First-principles data

HISS predicts that Sc3ZnC (space group P6_3/m) (on the lattice of Sc3ZnO) has a density of states within about 0.2 eV of the Fermi energy of 0.485 states/eV per atom. r2SCAN+rVV10 predicts that ReSSe (space group C2/m) has an avg. NN distance at the Re site (6 neighbors) of 2.469 angstrom. r2SCAN predicts that ordered Ba0.25Sr0.5Ca0.25Se0.5S0.5 (space group P2/m) has an E_form of -2.36 eV/atom. r2SCAN gives hafnium(IV) nitride (space group C2/m) (-1.5% biaxial strain in the (001) plane) a volume per atom of 12.8 Å³/atom. When unstrained Hf3N4 (I-43d) is measured, the volume is 10.75 Å³/atom (diffraction).